With DFT (PBEsol), we obtain for BaSrAuP [F-43m] a volume of 27.3 Å^3/atom.

With DFT (PBEsol), we obtain for In$_{3}$Pd$_{2}$ [No. 164] (-1.2% uniaxial strain along [0001]) a volume of 19.6 Å^3/atom.

Calculations on Al$_{3}$Pd$_{4}$ [No. 71] with DFT (r2SCAN) yield a volume of 14.6 Å^3/atom.

Calculations on Ta5Nb3Se4 [I4mm] with r2SCAN+D3(BJ) yield a volume of 18.7 Å^3/atom.

Calculations on MgPt$_{4}$Y [No. 216] with HSEsol yield a volume of 17.4 Å^3/atom.

With DFT (PBEsol), we obtain for ZnTeO4 [P2/c] (at 8 GPa) a volume of 10.6 Å^3/atom.

Calculations on Mo$_{3}$S$_{3}$Se$_{2}$Te [No. 156] with DFT (LDA) yield a volume of 18.9 Å^3/atom.

Calculations on Au$_{3}$F$_{2}$H$_{4}$Na$_{3}$ [No. 8] with vdW-DF2 yield a volume of 16.5 Å^3/atom.

Calculations on AuInIrZr [No. 216] with DFT (r2SCAN) yield a volume of 18.3 Å^3/atom.

With GFN1-xTB (tight binding), we obtain for ZrSe$_{2}$ (zirconium diselenide) [No. 11] (remark: doubtful: it relaxed to a cell whose proportions differ from the given one's by over 8%) a volume of 23.2 Å^3/atom.

With PET-OMat-S (machine-learned potential), we obtain for Al [Fm-3m] a volume of 16.4 Å^3/atom. As measured, Al (Fm-3m) has a volume of 16.41 Å³/atom (diffraction).

With DFT (LDA), we obtain for ClF$_{2}$IK$_{2}$ [No. 107] a volume of 22.1 Å^3/atom.

With DFT (r2SCAN), we obtain for CdHg$_{5}$Se$_{2}$Te$_{4}$ [No. 8] (at 2 GPa) a volume of 32.0 Å^3/atom.

With DFT (PBEsol), we obtain for In2AlGaSe6 [P1] a volume of 26.6 Å^3/atom.

With hybrid DFT (HSE06), we obtain for CoIrMoW [No. 47] (+2.4% biaxial strain in the (001) plane) a volume of 14.1 Å^3/atom.

Calculations on SrHfO$_{3}$ (strontium hafnate) [No. 63] (+1.5% biaxial strain in the (001) plane) with MACE-MPA-0+D3(BJ) (machine-learned potential) yield a volume of 13.8 Å^3/atom.

With DFT (LDA), we obtain for AgLiMgSe$_{4}$Ti [No. 82] a volume of 23.8 Å^3/atom.

With MACE-MPA-0 (machine-learned potential), we obtain for Cr3Co4Zn [R-3m] a volume of 11.7 Å^3/atom.

Calculations on anatase titanium dioxide [No. 141] with r2SCAN+D3(BJ) yield a volume of 11.4 Å^3/atom. Measurements on it find a volume of 11.36 Å³/atom (diffraction).

Calculations on BCaN$_{2}$Na [No. 119] with PET-OMAD-S (machine-learned potential) yield a volume of 17.5 Å^3/atom.

With PET-OMat-S (machine-learned potential), we obtain for isoferroplatinum (FePt$_{3}$) a volume of 14.9 Å^3/atom. In the lab, it shows a volume of 14.42 Å³/atom (diffraction).

Calculations on BiMg$_{2}$SbSr [No. 156] with DFT (LDA) yield a volume of 29.4 Å^3/atom.

With r2SCAN+rVV10, we obtain for Cs2AlVTe4 [C2] a volume of 40.0 Å^3/atom.

Calculations on ordered In$_{0.625}$Al$_{0.375}$As [No. 160] with PET-MAD-S 1.6 (machine-learned potential) yield a volume of 26.3 Å^3/atom.